orthorhombic Mg₂LaNi (Cmcm), (001)-oriented surface, 4.1 Å thick by r2SCAN -> work function 3.22 eV
tetragonal RbCuO (I4/mmm), substitutional Ag on the Cu site (Ag_{Cu}), site fraction 1/12 by PBEsol -> substitution energy 0.55 eV
WMoTe4 (Pmn21), sheet, 1 layer by rev-vdW-DF2 -> formation energy -0.08 eV/atom
CaF2-type PtGa₂, (110)-oriented surface, 10.5 Å thick by PBE -> work function 4.47 eV
monoclinic Ge₃Sn (P2₁/m), (010)-oriented surface, hydrogen-terminated film, 4.1 Å thick by PBEsol -> electron affinity 2.93 eV
L10 NiFe by PBE -> magnetic moment 1.61 μB/atom [experimental value: NiFe (alloy, Fm-3m): saturation moment per atom 1.64 μB (magnetic induction)]
Sn3PbTe4 (Pm-3m) by MACE-MPA-0 (machine-learned potential) (remark: doubtful: the cell and its end members may not have kept one structure) -> energy of mixing from SnTe and PbTe in the Fm-3m structure 3.520 meV/atom
TiSi (Cmmm), (010) surface, 16.4 Å film by PBEsol -> work function 3.65 eV
rhombohedral Cr₂Cl₃Br₃ (R3), isolated sheet, number of layers: 1 by MS2 (remark: doubtful) -> ionization potential 6.98 eV
C49 titanium disilicide, (001)-oriented surface, 8.8 Å thick by PBE (remark: doubtful: it includes the strain energy of another functional's geometry) -> surface energy 1.55 J/m2
hexagonal NbMoN₂ (P-6m2) by PBEsol -> bulk modulus 355 GPa
MgHgZn2S4 (P3m1) by PET-OMat-S (machine-learned potential) -> lowest optical phonon at the zone centre (negative if imaginary) 30.37 cm⁻¹
Li2TaSbO6 (R-3), (11-20) surface, 5.2 Å film by PBE -> surface energy 0.91 J/m2
tetragonal PtPd₂ (I4/mmm), (001)-oriented surface, 17.8 Å thick by PBEsol (remark: doubtful: it includes the strain energy of another functional's geometry) -> surface energy 1.93 J/m2
CrB-type nickel monoboride, (001)-oriented surface, 7.5 Å thick by PBE -> work function 5.13 eV
hafnium(IV) carbide, slab model of the (001) surface, roughly 14 Å in thickness, outermost Hf sites occupied by Nb by LDA -> work function 4.08 eV